We ran PET-OMAD-S (machine-learned potential) on PbGeC2 in P-4m2 (remark: without LO-TO splitting) and found that its highest zone-center phonon is 639 cm⁻¹.
We ran PBE+D2 on trigonal Ge2VSbSe5 in P3m1, #156 and found that its density of states within about 0.2 eV of the Fermi level is 0.351 states/eV per atom, its spin polarisation near the Fermi level is 97.02 % and its largest spin moment on one atom is 1.916 μB.
When hcp La in P63/mmc, #194 (-1.6% biaxial strain in the (0001) plane) is calculated with r2SCAN (remark: doubtful), the energy relative to the unstrained cell is 2.876 meV/atom.
We ran PBEsol on cubic WTeO6 in Fm-3m, #225 and found that its density is 6.238 g/cm³, its mean distance to the nearest neighbour is 1.889 Å, its lattice constant a is 7.570 Å and its mean distance from the Te site to its 5 nearest neighbours is 1.897 Å.
We ran PBE+U on trigonal Na13AgNi2O9 in P3, #143 and found that its formation energy is -1.33 eV per atom.
We ran PBE on monoclinic In3Ag5O4 in C2/m, #12 (remark: doubtful: the average over energy may be far from the value at the Fermi level itself, and can even change the other way) and found that its density of states within about 0.4 eV of the Fermi level is 0.197 states/eV per atom.
When rhombohedral Cd3ZnSeTe3 in R3m, #160 is calculated with PET-OMat-S (machine-learned potential), the elastic constant C44 is 13.22 GPa, the Poisson's ratio (Hill average) is 0.326, the longitudinal speed of sound in a polycrystal is 3.270 km/s, the transverse speed of sound in a polycrystal is 1.660 km/s and the elastic Debye temperature is 172.8 K.
We ran RPBE on monoclinic InYAlN3 in P21, #4 and found that its electron effective mass is 0.39 electron masses.
When rhombohedral NiFe in R-3m, #166 is calculated with PBE, the magnetic moment is 1.61 μB per atom. Measurements on Fe0.5Ni0.5 (alloy, Fm-3m) find a saturation moment per atom of 1.69 μB (experimental value quoted from Swartzendruber et al.).
When cubic LuCd3 in Fm-3m, #225 (at 3 GPa) is calculated with r2SCAN, the density of states within about 0.2 eV of the Fermi level is 0.294 states/eV per atom and the mean Fermi velocity is 9.362 10⁵ m/s.
We ran PBEsol on monoclinic Zr2CoCu in Pm, #6 (-0.75% uniaxial strain along [001]) and found that its longest distance from Co to its first shell of neighbours is 2.746 Å.
When a two-dimensional crystal of SnSeS (+3% biaxial strain in its plane) is calculated with LDA, the electron affinity is 5.65 eV.
When chalcopyrite CuGaSe2 is calculated with PBEsol (remark: doubtful: the gap is so narrow that the bands may be crossed or inverted), the calculated band gap is 0.14 eV. Measurements on it find a band gap of 1.63 eV.
We ran PBEsol on HfGeSi2O8 in I-4m2 and found that its formation energy is -2.61 eV per atom.
We ran r2SCAN on tetragonal Ca2Cr2SiO7 in P-421m, #113 and found that its magnetic moment is 0.50 μB per atom.
When stannite-type Cu2CoSiS4 is calculated with PBEsol, the lattice constant a is 5.113 Å, the lattice constant c is 10.34 Å, the density is 4.208 g/cm³, the mean distance to the nearest neighbour is 2.195 Å, the shortest distance from Cu to its first shell of neighbours is 2.248 Å and the longest distance from Cu to its first shell of neighbours is 2.248 Å. When it is measured, a = 5.264, c = 10.316 Å (diffraction) and the density is 3.96 g/cm³ (tetragonal, calculated from X-ray cell).
When wurtzite InN is calculated with PBEsol+D3(BJ), the volume is 15.5 Å³ per atom. Measurements on it find a volume of 15.39 Å³/atom (diffraction).
We ran PBE on orthorhombic PtNi3Si4 in Pmc21, #26 (+3% biaxial strain in the (001) plane) and found that its longest distance from Pt to its first shell of neighbours is 2.908 Å and its strain normal to the (001) plane is -3.077 %.
When orthorhombic Nb2O5 in Pbam, #55 is calculated with r2SCAN, the calculated smallest direct gap is 3.062 eV. Measurements on Nb2O5 (orthorhombic T-phase, Pbam) find a band gap of 3.42 eV (powder, UV-vis spectroscopy).
We ran PBE on monoclinic Al6Te7 in P21/m, #11 and found that its mean distance from the Te site to its first shell of neighbours is 2.821 Å.
We ran r2SCAN on tetragonal KNaH2 in P4/mmm, #123 (+4.5% shear strain between [110] and [001]) (remark: doubtful) and found that its lowest optical phonon at the zone centre (negative if imaginary) is -260.3 cm⁻¹.
We ran PET-OMat-S (machine-learned potential) on TaNbSe8 in P422 and found that its lowest optical phonon at the zone centre (negative if imaginary) is 98.26 cm⁻¹.
When rhombohedral Li3Al2 in R-3m, #166 (on the lattice of Li3In2) is calculated with optB88-vdW, the density of states within about 0.2 eV of the Fermi level is 0.235 states/eV per atom.
When hexagonal CoPd in P-6m2, #187 is calculated with revTPSS, the magnetic moment is 1.11 μB per atom. Experimentally, CoPd (alloy, Fm-3m) has a saturation moment per atom of 1.165 μB (magnetic induction).
When GeAs2S2Te2 in R3m is calculated with LDA, the volume is 22.1 Å³ per atom.
We ran PBE on tetragonal ZrHfO4 in P-4m2, #115 (-1% biaxial strain in the (001) plane) and found that its volume is 11.3 Å³ per atom.
We ran PET-OMat-S (machine-learned potential) on HfTiNbN3 in Imm2 and found that its formation energy is -1.52 eV per atom.
We ran PBEsol on cubic MnFeNiAl in F-43m, #216 and found that its shear modulus (Hill average) is 103.8 GPa, its Young's modulus (Hill average) is 266.2 GPa, its elastic constant C11 is 280.9 GPa, its elastic constant C12 is 165.2 GPa, its elastic constant C44 is 153.4 GPa and its largest spin moment on one atom is 2.616 μB.
When AuCuSnBi in P3m1 is calculated with PBEsol (remark: doubtful), the mean Fermi velocity is 8.115 10⁵ m/s.
When orthorhombic InCuO in Aem2, #39 (-1.5% uniaxial strain along [100]) is calculated with PBEsol, the volume is 16.5 Å³ per atom.
When KLaHf2O6 in Pmm2 is calculated with MACE-MPA-0 (machine-learned potential) (remark: without LO-TO splitting), the highest zone-center phonon is 761 cm⁻¹.
We ran revTPSS on hexagonal Cd2AsI in P-6m2, #187 and found that its calculated band gap is 0.00 eV.